As2Ge2Te5 [No. 164], niobium at the arsenic position, site fraction 1/8 / r²SCAN50 / net spin moment of the cell: 2 μB / largest spin moment on one atom: 1.719 μB
CuFSeSr [No. 129] / GW (G0W0 from PBEsol) / calculated smallest direct gap: 2.106 eV [experiment: CuFSeSr (P4/nmm): band gap = 2.8 eV (film, UV-vis-NIR optical transmission)]
Br6Fr2KY [No. 225], (110)-oriented surface, slab thickness = 16.5 Å / DFT (PBEsol) / surface energy: 0.11 J/m²
MgHfO3 [R-3] / r2SCAN meta-GGA (remark: doubtful) / hole mass (harmonic mean over directions): 2.157 m_e
Ni3O6Pt [No. 146] / HSE06 hybrid DFT / calculated widest gap near the Fermi level: 1.824 eV / calculated gap between filled and empty levels: 1.824 eV / largest spin moment on one atom: 1.722 μB
Ca4MgSTe4 [No. 71] / r2SCAN meta-GGA / hole mass (harmonic mean over directions): 0.623 m_e / shear modulus (Hill average): 28.57 GPa / Young's modulus (Hill average): 70.52 GPa / Poisson's ratio (Hill average): 0.234 / longitudinal speed of sound in a polycrystal: 4.492 km/s / transverse speed of sound in a polycrystal: 2.647 km/s
GeSnTe2 [No. 43], (100)-oriented surface, slab thickness = 19.4 Å / DFT-LDA / ionization potential: 4.74 eV
CaO2 [No. 33] / N12-SX / calculated band gap: 6.08 eV
DyHg [No. 221], (110)-oriented surface, slab thickness = 5.2 Å / DFT (PBEsol) / net moment: 2.33 μB per atom
Ni9SbSn2 [No. 139] / mBEEF / density of states within about 0.4 eV of the Fermi level: 0.864 states/eV per atom
YNiCu [Pmma] / r2SCAN meta-GGA / volume: 17.7 Å³ per atom
GeSe2 [I-42d], W substituting for Ge, 1 in 10 / TASK (remark: doubtful) / calculated widest gap near the Fermi level: 1.082 eV [experiment: undoped GeSe2 (P21/c): band gap = 2.74 eV (at an unstated temperature)]
CsRb2Au3SbAs [Cm] / N12 / energy of mixing from CsRb2Au3Sb2 and CsRb2Au3As2 in the R-3m structure: 2.363 meV/atom
wolframite-type GaTaO4 [P2/c], Zn substituting for Ta, 1 in 4 / r²SCAN+rVV10 / net spin moment of the cell: 3 μB / largest spin moment on one atom: 0.756 μB
Br2O2Pb4S [No. 12], nanosheet, layer count 1 / rVV10 / hole mass (harmonic mean over directions): 0.644 m_e
Al3Ni2Rh [No. 123], (110)-oriented surface, slab thickness = 12.3 Å / DFT (PBEsol) / density of states within about 0.2 eV of the Fermi level: 0.479 states/eV per atom
O8Si3Zn2 [No. 12], neutral interstitial silicon, 26-site supercell / DFT (PBEsol) / largest shift of a host atom: 1.866 Å
PdAu5In2 [Pbam], neutral Au vacancy (site 3 of 3), 32-atom cell, from the pure elements / BEEF-vdW (remark: doubtful: it includes the strain energy of another functional's geometry) / defect formation energy: -0.07 eV
CoFeNi3 [No. 156], gallium at the nickel position (site 6 of 6), Ga doping level: 5.56% / DFT (PBEsol) / density of states within about 0.4 eV of the Fermi level: 1.206 states/eV per atom / spin polarisation near the Fermi level: -46.49 % / net spin moment of the cell: 33.08 μB / largest spin moment on one atom: 2.404 μB
Al8CuIrPt2 [No. 21], neutral platinum-site vacancy (next to 8 Al and 2 Cu), 36-site supercell / DFT (PBEsol) / density of states within about 0.4 eV of the Fermi level: 0.407 states/eV per atom
Sc3CoCu2 [P4/mmm], (101) surface, 9.0 Å film / r²SCAN+rVV10 / work function: 3.54 eV
ClCuI [No. 12] / r²SCAN+D3(BJ) / lattice constant a: 12.52 Å / lattice constant b: 3.474 Å / lattice constant c: 7.149 Å / density: 4.831 g/cm³ / mean distance to the nearest neighbour: 2.398 Å / β of the conventional cell: 92.82 °
Al2Co5Ir [No. 38], neutral cobalt-site vacancy (site 2 of 3), 32-site supercell / r2SCAN meta-GGA (remark: doubtful: a reported test of magnetic order or of stability may not show what is said of it) / mean outward shift of the defect site's first shell of neighbours: -0.039 Å / largest shift of a host atom: 0.567 Å
HfMoN [No. 156], neutral molybdenum-site vacancy, 27-site supercell / DFT (PBEsol) / density of states within about 0.4 eV of the Fermi level: 0.368 states/eV per atom
L21 Ni2SnZr, (110)-oriented surface, slab thickness = 6.6 Å / DFT-LDA / work function: 4.05 eV
GeSSe7Sn3 [No. 8] / r2SCAN meta-GGA / mean electron mass: 0.43 electron masses
trigonal Se [P3121], Ge substituting for Se, 5.56% Ge / HSE06 hybrid DFT / calculated gap between filled and empty levels: 0.000 eV
Ca3Sn10Sr3 [No. 5] / HISS / density of states within about 0.4 eV of the Fermi level: 0.324 states/eV per atom / energy of mixing from Sr3Sn5 and Ca3Sn5 in the Cmcm structure: 13.83 meV/atom
YFeCo3B [P6/mmm], C substituting for B, 1 in 6 / r2SCAN meta-GGA / lattice constant a: 5.041 Å / lattice constant c: 6.736 Å / mean distance from the doped site to its 6 nearest neighbours: 1.991 Å / change in volume per atom: -0.492 %
HfN4Sc4 [No. 166], (10-11)-oriented surface, slab thickness = 8.2 Å / DFT (PBEsol) / surface energy: 2.49 J/m²
Mo2NbS2Se4 [No. 8] / r²SCAN+D3(BJ) / mean spacing of the layers: 6.285 Å
Ge13Sn [No. 160], neutral germanium-site vacancy (site 13 of 13), 42-site supercell / DFT-LDA / calculated gap between filled and empty levels: 0.000 eV